First-principles data

Ti3Co2Rh (P4/mmm) was studied in r²SCAN (remark: metallic, and in good metals electrons carry most of the heat), where its Pugh ratio (K/G) equals 2.30, its longitudinal sound velocity vL equals 6.19 km/s, its shear sound velocity equals 3.25 km/s, its average sound speed v_avg equals 3.63 km/s, its Debye temperature TD equals 450 K and its theoretical minimum κL equals 1.2 W/m·K.

When KF (Fm-3m) is measured, the longitudinal speed of sound is 4.641 km/s (298 K), the transverse speed of sound is 2.59 km/s (at 298 K) and the Debye temperature is 340 K (calorimetric). Within r²SCAN, CsCl-type KF is found to have a Pugh ratio (K/G) of 1.96, a longitudinal sound velocity vL of 4.89 km/s, a shear sound velocity of 2.69 km/s, an average sound speed v_avg of 3.00 km/s, a Debye temperature TD of 354 K and a theoretical minimum κL of 0.90 W/m·K.

Within r²SCAN, orthorhombic ordered Ba0.5Ca0.5Si (Amm2) (remark: metallic, and in good metals electrons carry most of the heat) is found to have a Pugh ratio (K/G) of 1.46, a longitudinal sound velocity vL of 4.65 km/s, a shear sound velocity of 2.78 km/s, an average sound speed v_avg of 3.08 km/s, a Debye temperature TD of 301 K and a theoretical minimum κL of 0.61 W/m·K.

Within r²SCAN, LaGaC (C2/m) (remark: metallic, and in good metals electrons carry most of the heat) is found to have a Pugh ratio (K/G) of 1.57, a longitudinal sound velocity vL of 4.87 km/s, a shear sound velocity of 2.86 km/s, an average sound speed v_avg of 3.17 km/s, a Debye temperature TD of 345 K and a theoretical minimum κL of 0.79 W/m·K.

Within r²SCAN, rhombohedral Sc8PTe4S3 (R-3m) (remark: metallic, and in good metals electrons carry most of the heat) is found to have a Pugh ratio (K/G) of 1.61, a longitudinal sound velocity vL of 5.63 km/s, a shear sound velocity of 3.28 km/s, an average sound speed v_avg of 3.64 km/s, a Debye temperature TD of 390 K and a theoretical minimum κL of 0.88 W/m·K.

hexagonal NiZn15 (P-6m2) was studied in r²SCAN (remark: metallic, and in good metals electrons carry most of the heat), where its Pugh ratio (K/G) equals 2.04, its longitudinal sound velocity vL equals 4.68 km/s, its shear sound velocity equals 2.55 km/s, its average sound speed v_avg equals 2.84 km/s, its Debye temperature TD equals 354 K and its theoretical minimum κL equals 0.95 W/m·K.

Within r²SCAN, tetragonal Pt3CuZn4 (I4/mmm) (remark: metallic, and in good metals electrons carry most of the heat) is found to have a Pugh ratio (K/G) of 2.83, a longitudinal sound velocity vL of 4.39 km/s, a shear sound velocity of 2.15 km/s, an average sound speed v_avg of 2.42 km/s, a Debye temperature TD of 300 K and a theoretical minimum κL of 0.84 W/m·K.

tetragonal SrPd4SbAs2 (P4/mmm) was studied in r²SCAN (remark: metallic, and in good metals electrons carry most of the heat), where its Pugh ratio (K/G) equals 3.64, its longitudinal sound velocity vL equals 4.14 km/s, its shear sound velocity equals 1.86 km/s, its average sound speed v_avg equals 2.09 km/s, its Debye temperature TD equals 231 K and its theoretical minimum κL equals 0.60 W/m·K.

Within r2SCAN+rVV10, monoclinic ReO2F3 (P21/c) is found to have a Pugh ratio (K/G) of 1.31, a longitudinal sound velocity vL of 2.65 km/s, a shear sound velocity of 1.63 km/s, an average sound speed v_avg of 1.80 km/s, a Debye temperature TD of 227 K and a theoretical minimum κL of 0.59 W/m·K.

triclinic C6H8Li2O4 (P-1) was studied in r2SCAN+rVV10, where its Pugh ratio (K/G) equals 1.78, its longitudinal sound velocity vL equals 4.35 km/s, its shear sound velocity equals 2.47 km/s, its average sound speed v_avg equals 2.74 km/s, its Debye temperature TD equals 397 K and its theoretical minimum κL equals 1.2 W/m·K.

Within r²SCAN, SrMg3Cu2 (P6/mmm) (remark: metallic, and in good metals electrons carry most of the heat) is found to have a Pugh ratio (K/G) of 1.92, a longitudinal sound velocity vL of 4.58 km/s, a shear sound velocity of 2.54 km/s, an average sound speed v_avg of 2.83 km/s, a Debye temperature TD of 300 K and a theoretical minimum κL of 0.68 W/m·K.

triclinic C8H16CuN8Pt (P-1) was studied in r2SCAN+rVV10, where its Pugh ratio (K/G) equals 2.08, its longitudinal sound velocity vL equals 3.04 km/s, its shear sound velocity equals 1.65 km/s, its average sound speed v_avg equals 1.84 km/s, its Debye temperature TD equals 257 K and its theoretical minimum κL equals 0.78 W/m·K.

triclinic SeS2 (P1) was studied in r2SCAN+rVV10, where its Pugh ratio (K/G) equals 1.67, its longitudinal sound velocity vL equals 2.54 km/s, its shear sound velocity equals 1.47 km/s, its average sound speed v_avg equals 1.63 km/s, its Debye temperature TD equals 161 K and its theoretical minimum κL equals 0.34 W/m·K.

tetragonal Ti2Cu2GeSiAs2 (P-4m2) was studied in r²SCAN (remark: metallic, and in good metals electrons carry most of the heat), where its Pugh ratio (K/G) equals 1.72, its longitudinal sound velocity vL equals 5.85 km/s, its shear sound velocity equals 3.35 km/s, its average sound speed v_avg equals 3.72 km/s, its Debye temperature TD equals 451 K and its theoretical minimum κL equals 1.2 W/m·K.

tetragonal BaCe2ZnS5 (I4/mcm) was studied in r²SCAN, where its Pugh ratio (K/G) equals 1.74, its longitudinal sound velocity vL equals 4.70 km/s, its shear sound velocity equals 2.68 km/s, its average sound speed v_avg equals 2.98 km/s, its Debye temperature TD equals 308 K and its theoretical minimum κL equals 0.68 W/m·K.

Within r²SCAN, trigonal Al2TeO6 (P321) is found to have a Pugh ratio (K/G) of 1.63, a longitudinal sound velocity vL of 8.50 km/s, a shear sound velocity of 4.94 km/s, an average sound speed v_avg of 5.48 km/s, a Debye temperature TD of 767 K and a theoretical minimum κL of 2.3 W/m·K.

rhombohedral TlNdS2 (R-3m) was studied in r2SCAN+rVV10, where its Pugh ratio (K/G) equals 1.81, its longitudinal sound velocity vL equals 3.70 km/s, its shear sound velocity equals 2.09 km/s, its average sound speed v_avg equals 2.32 km/s, its Debye temperature TD equals 228 K and its theoretical minimum κL equals 0.48 W/m·K.

Within r2SCAN+rVV10, monoclinic SrSn3Se4 (Pm) is found to have a Pugh ratio (K/G) of 1.70, a longitudinal sound velocity vL of 3.23 km/s, a shear sound velocity of 1.86 km/s, an average sound speed v_avg of 2.06 km/s, a Debye temperature TD of 203 K and a theoretical minimum κL of 0.42 W/m·K.

tetragonal ZrNbCu (P4/nmm) was studied in r²SCAN (remark: metallic, and in good metals electrons carry most of the heat), where its Pugh ratio (K/G) equals 2.81, its longitudinal sound velocity vL equals 5.06 km/s, its shear sound velocity equals 2.48 km/s, its average sound speed v_avg equals 2.79 km/s, its Debye temperature TD equals 320 K and its theoretical minimum κL equals 0.83 W/m·K.

Within r²SCAN, ScTiRu2 (P4/mmm) (remark: metallic, and in good metals electrons carry most of the heat) is found to have a Pugh ratio (K/G) of 2.17, a longitudinal sound velocity vL of 6.15 km/s, a shear sound velocity of 3.29 km/s, an average sound speed v_avg of 3.67 km/s, a Debye temperature TD of 440 K and a theoretical minimum κL of 1.1 W/m·K.

Within r2SCAN+U, monoclinic Al2CrO5 (C2/c) is found to have a Pugh ratio (K/G) of 1.70, a longitudinal sound velocity vL of 9.84 km/s, a shear sound velocity of 5.65 km/s, an average sound speed v_avg of 6.28 km/s, a Debye temperature TD of 896 K and a theoretical minimum κL of 2.7 W/m·K.

Within r²SCAN, tetragonal Ba2Ag4Au3In (P-4m2) (remark: metallic, and in good metals electrons carry most of the heat) is found to have a Pugh ratio (K/G) of 4.81, a longitudinal sound velocity vL of 2.81 km/s, a shear sound velocity of 1.13 km/s, an average sound speed v_avg of 1.29 km/s, a Debye temperature TD of 131 K and a theoretical minimum κL of 0.33 W/m·K.

Within r²SCAN, monoclinic GaP3O9 (P21/c) is found to have a Pugh ratio (K/G) of 1.42, a longitudinal sound velocity vL of 6.43 km/s, a shear sound velocity of 3.88 km/s, an average sound speed v_avg of 4.29 km/s, a Debye temperature TD of 523 K and a theoretical minimum κL of 1.3 W/m·K.

Within r²SCAN, perovskite LaZrO2N is found to have a Pugh ratio (K/G) of 1.94, a longitudinal sound velocity vL of 6.86 km/s, a shear sound velocity of 3.79 km/s, an average sound speed v_avg of 4.23 km/s, a Debye temperature TD of 521 K and a theoretical minimum κL of 1.4 W/m·K.